Computed values

PrCeH4 (space group R-3m) by PET-OMat-S (machine-learned potential) (remark: without LO-TO splitting) → highest zone-center phonon frequency 1005 cm⁻¹
zinc-blende SnGe by DFT-PBE → density of states within about 0.2 eV of the Fermi level 0.058 states/eV per atom, shear modulus (Hill average) 29.23 GPa, Young's modulus (Hill average) 72.26 GPa, elastic constant C11 73.52 GPa, elastic constant C12 31.68 GPa, elastic constant C44 36.57 GPa
Zn3MgO4 (space group I-42m) by DFT-PBEsol → volume 12 Å³ per atom
Ge3Si3N8 (space group Pm), -0.5% uniaxial deformation along [001] by DFT-PBEsol → hole mass (harmonic mean over directions) 1.201 m_e, energy relative to the unstrained cell 0.266 meV/atom, uniaxial stress, positive in tension -1.180 GPa
h-WO3 (space group P6/mmm), at 8 GPa by DFT-r2SCAN → lattice constant a 7.299 Å, lattice constant c 3.768 Å, density 6.643 g/cm³, mean distance to the nearest neighbour 1.886 Å [experiment: WO3 (P21/c) at ambient pressure: density = 7.16 g/cm³; WO3 (P6/mmm) at ambient pressure: a = 7.298, c = 3.899 Å (diffraction)]
Mg8S4Se3Te (space group P3m1), biaxially strained by +0.75% in the (0001) plane by DFT-PBE → mean electron effective mass 0.23 electron masses
PtCrS4 (space group P2/m), -1.5% uniaxial deformation along [001] by rev-vdW-DF2 → density of states within about 0.2 eV of the Fermi level 0.445 states/eV per atom, spin polarisation near the Fermi level 40.78 %, largest spin moment on one atom 2.490 μB, energy relative to the unstrained cell 1.399 meV/atom, uniaxial stress, positive in tension -1.585 GPa
Sn2TiS4Se2 (space group P-3m1) by HSEsol → theoretical smallest direct gap 0.998 eV
CuPt-ordered Ga2AsSb by PBE+D3 (remark: doubtful) → density of states within about 0.2 eV of the Fermi level 0.030 states/eV per atom
HgMg2SeTe2 (space group I-4m2), biaxially strained by +1.2% in the (001) plane by HSE06@PBE → theoretical smallest direct gap 1.585 eV
H2SnMoO6 (space group R-3) by GW (G₀W₀@PBE) → theoretical band gap 2.6 eV
V2PtO6 (space group Cmmm) by DFT-r2SCAN → largest spin moment on one atom 0.000 μB
FePt (space group R-3m) by DFT-PBEsol (remark: not the ground state) → volume 13 Å³ per atom [experiment: FePt (P4/mmm): volume = 13.70 Å³/atom (diffraction)]
Ge2AsScO5 (space group P3m1) by rev-vdW-DF2 → volume 15 Å³ per atom
AgYTe2 (space group P-421m), +1% uniaxial deformation along [110] by PBE0@PBE → theoretical smallest direct gap 2.351 eV
Si3GeSn2 (space group Imm2) by PBE+D3(BJ) (remark: doubtful: the gap is so narrow that the bands may be inverted) → mean electron effective mass 0.16 electron masses
NiAs-type BiNi by MACE-MPA-0 (machine-learned potential) → lowest optical phonon at the zone centre (negative if imaginary) 86.64 cm⁻¹
CuAgNi2 (space group Fm-3m) by PET-OMat-S (machine-learned potential) (remark: without LO-TO splitting) → highest zone-center phonon frequency 233 cm⁻¹
Zr2SSe3 (space group P3m1) by GFN1-xTB (tight binding) (remark: doubtful: it relaxed to a cell whose proportions differ from the given one's by over 8%) → lowest optical phonon at the zone centre (negative if imaginary) 17.10 cm⁻¹
V6GaSn (space group Pm-3), spins alternating (111) planes by DFT (LDA) → net magnetic moment 0.0 μB per atom
MoWO6 (space group Pc) by DFT-r2SCAN → volume 13 Å³ per atom
NbTaP2 (space group Imm2), biaxially strained by +3% in the (001) plane by DFT-PBEsol → lattice constant a 3.406 Å, lattice constant b 3.420 Å, lattice constant c 11.00 Å, density 8.706 g/cm³, mean distance to the nearest neighbour 2.529 Å, shortest distance from P to its first shell of neighbours 2.529 Å
In (space group R-3m) by MACE-MPA-0 (machine-learned potential) → volume 27 Å³ per atom [experiment: In (I4/mmm): volume = 25.49 Å³/atom (diffraction)]
InAl (space group P4/mmm), +4.5% uniaxial deformation along [001] by DFT-PBE → volume 22 Å³ per atom
Al3Cu5 (space group P-6m2) by SevenNet-l3i5 (machine-learned potential) → elastic constant C44 11.44 GPa, Poisson's ratio (Hill average) 0.402, longitudinal speed of sound in a polycrystal 5.032 km/s, transverse speed of sound in a polycrystal 2.037 km/s, elastic Debye temperature 287.2 K
In4AsP3 (space group Cm), Cm-type order, 46% pairs of dissimilar atoms by DFT-PBEsol (remark: doubtful: it includes the strain energy of another functional's geometry) → formation energy -0.2 eV per atom
Fe2VSi (space group Fm-3m), same cell size and shape as MnFe2Si by DFT (LDA) → theoretical band gap 0.0 eV
Cd2SSe (space group P4/mmm) by DFT (LDA) (remark: doubtful) → density of states within about 0.2 eV of the Fermi level 0.158 states/eV per atom
Zn2HgPbTe4 (space group Cm) by PET-OMat-S (machine-learned potential) → shear modulus (Hill average) 8.74 GPa, Young's modulus (Hill average) 23.29 GPa, Poisson's ratio (Hill average) 0.332, longitudinal speed of sound in a polycrystal 2.336 km/s, transverse speed of sound in a polycrystal 1.171 km/s, elastic Debye temperature 120.5 K
Si3GeO8 (space group Cmmm) by MACE-MPA-0+D3(BJ) (machine-learned potential) → volume 8 Å³ per atom
ZrSi5N8 (space group R-3m) by DFT-PBE → static dielectric constant 27
In2GaPSb2 (space group I-4m2), +1% uniaxial strain along [001] by PBE0 → theoretical band gap 1.0 eV